Formula & Space group & System & Method & Remark & Result & expt. \\
\hline
PtInGa & F-43m & - & DFT (PBE) & - & electronic density of states near the Fermi level (within about 0.2 eV) 0.418 states/eV per atom; Fermi-surface average of v_F 9.977 10⁵ m/s; Hill shear modulus 21.41 GPa; Young's modulus (Voigt–Reuss–Hill average) 59.76 GPa; elastic stiffness coefficient c11 122.3 GPa; elastic stiffness coefficient c12 81.67 GPa & - \\
gallium aluminum sulfide GaAlS3 & C2/m, monoclinic & (100)-oriented surface, 7.6 Å film & revPBE & - & IP 6.15 eV & - \\
ordered Hf0.5Zr0.5C & R-3m, rhombohedral & V_Zr^× defect, 28-atom cell, from the pure elements & DFT (PBE) & doubtful: it includes the strain energy of another functional's geometry & ΔE_f 9.16 eV & - \\
niobium aluminum carbide Nb3AlC2 & P6_3/mmc, hexagonal & Ga_Al defect, 25% Ga & DFT (PBEsol) & - & electronic density of states near the Fermi level (within about 0.4 eV) 0.311 states/eV per atom & - \\
molybdic oxide & P4/nmm, tetragonal & - & CHGNet 0.3.0 (machine-learned potential) & - & volume 15.0 Å³/atom & MoO3 (Pnma): volume 12.69 Å³/atom (diffraction) \\
SnSSe & I41md & (110) surface, 7.9 Å film & DFT (PBEsol) & - & E_surf 0.34 J m-2 & - \\
cobalt copper silicide CoCuSi2 & Pmn2_1, orthorhombic & - & PET-OMat-S (machine-learned potential) & doubtful: it relaxed to a cell whose proportions differ from the given one's by over 8% & Hill shear modulus 38.79 GPa; Young's modulus (Voigt–Reuss–Hill average) 106.5 GPa & - \\
rhombohedral bismuth triselenide & - & ultrathin sheet, 2 layers & PBE+D3 & - & EA 5.07 eV & - \\
Sb2SSeI2 & P2_1/m, monoclinic & - & DFT-LDA & - & calculated largest spacing between adjacent energy levels near the Fermi level 1.231 eV; calculated gap between the highest occupied and lowest unoccupied levels 1.231 eV & - \\
PbSi2Ge3 & Imm2 & As substituting for Ge (next to 2 Pb and 2 Si), 3.7% As & DFT (PBE) & - & electronic density of states near the Fermi level (within about 0.4 eV) 0.118 states/eV per atom & - \\
K2Na2H4SeS3 & Cm, monoclinic & - & DFT (r2SCAN) & - & average distance between each S atom and its closest neighbour 1.345 Å; average distance between each Se atom and its closest neighbour 1.468 Å & - \\
intermetallic AgAl3 & C2/m, monoclinic & (001)-oriented surface, 14.4 Å film & DFT-LDA & doubtful: it includes the strain energy of another functional's geometry & E_surf 1.12 J m-2 & - \\
Sc3InN4 & C2/m & - & PET-OMat-S (machine-learned potential) & - & volume 11.9 Å³/atom & - \\
B4 magnesium monoxide & - & (11-20)-oriented surface, 5.0 Å film & revPBE+D3(BJ) & - & calculated energy band gap 2.73 eV & bulk MgO (Fm-3m): band gap 7.83 eV \\
potassium chromium disulfide & R-3m, rhombohedral & (11-20)-oriented surface, 3.6 Å film & DFT (r2SCAN) & - & WF 3.44 eV & - \\
boron nitride & Fmm2, orthorhombic & - & GLLB-SC & - & CBM effective mass 0.52 mₑ & - \\
ordered Ge0.25Si0.75 & Pmma, orthorhombic & Ge_i^× defect, 32-atom cell & DFT (PBEsol) & - & calculated largest spacing between adjacent energy levels near the Fermi level 0.209 eV; calculated gap between the highest occupied and lowest unoccupied levels 0.000 eV & - \\
cubic Laves phase HfZn2 & - & W_Hf defect, 1 in 8 & DFT (r2SCAN) & - & electronic density of states near the Fermi level (within about 0.4 eV) 0.801 states/eV per atom & - \\
In4Al2PSb5 & P3m1, trigonal & Te_Sb defect (site 1 of 5), 1 in 15 & DFT (PBEsol) & doubtful & M_tot per cell 0.483 μ_B; largest atomic spin magnetic moment 0.029 μ_B & - \\
zirconium tin selenide ZrSnSe4 & P-3m1, trigonal & Ga_Sn defect, 1 in 4 & PBE0 & - & calculated largest spacing between adjacent energy levels near the Fermi level 0.795 eV; calculated gap between the highest occupied and lowest unoccupied levels 0.000 eV & - \\
cobalt silicide Co3Si & P6_3/mmc, hexagonal & (0001)-oriented surface, 7.9 Å film & DFT-LDA & - & WF 5.24 eV & - \\
TaMo3N4 & P-6m2 & Ti substituting for Ta, 1 in 4 & DFT (PBEsol) & - & electronic density of states near the Fermi level (within about 0.4 eV) 0.343 states/eV per atom & - \\
In2GaAs2Sb & Imm2, orthorhombic & (010)-oriented surface, 19.6 Å film & HSE03 & - & IP 4.81 eV & - \\
ordered Ge0.875Si0.125 & Amm2, orthorhombic & V_Si^× defect, 32-atom cell, Si-rich & rSCAN & doubtful: it includes the strain energy of another functional's geometry & ΔE_f 2.98 eV & - \\